## LiCoO₂ in Pna2₁
r2SCAN+U results
density ρ: 3.77 g/cm³
experiment: LiCoO2 (layered rhombohedral, R-3m): density 5.05 g/cm³

## Cu₃In₃SiSe₈ in P4̄
r2SCAN+rVV10 results
volume: 24 Å3/atom

## BaMnFe₄O₈ in P3̄1m
r2SCAN+U, by a search for non-collinear orders results
total magnetization from a noncollinear calculation: 0.00 μB per formula unit

## cubic perovskite BaZrO₃
PBE results
E_form: -3.3 eV per atom
experiment: formation enthalpy -1780 kJ/mol (cubic perovskite, powder, 298.15 K, emf third-law analysis combined with binary oxide data)

## PbSb2O6-type MnSb₂O₆
PBE results
volume: 13 Å3/atom
experiment: volume 12.16 Å³/atom (298 K, diffraction)

## La₄GeTeS₂Br₂ in R3m
HSE06 results
computed energy band gap: 0.9 eV

## LiMgPdSn-type HfVCrAl
r2SCAN+rVV10 results
E_form: -0.3 eV per atom

## SbB₃S₆ in P1̄
r2SCAN results
magnetization M: 0.0 μ_B/atom

## (C₄H₆O₂)(Cl₂) in P1̄
r2SCAN+D4 results
volume: 11 Å3/atom

## Ti₃Ni₃BP₂ in P6̄2m
r2SCAN results
volume: 12 Å3/atom

## Cs₂Ni₃Se₄ in Fmmm
r2SCAN+rVV10 results
volume: 26 Å3/atom

## double perovskite LiPr₂OsO₆
r2SCAN results
compression modulus: 116 GPa

## NaCaScO₃ in C2/m
r2SCAN results
shear modulus of elasticity: 84.3 GPa
Young's modulus (Y): 206 GPa

## Mn₃HF₅ in I4₁md
r2SCAN+U results
volume: 13 Å3/atom

## Cs₂FeAuF₆ in P4/mmm
r2SCAN+U results
density ρ: 5.65 g/cm³
formation energy ΔEcp relative to the most competing phases: 98 meV/atom

## NbCoNi in Imma
r2SCAN results
magnetization M: 0.8 μ_B/atom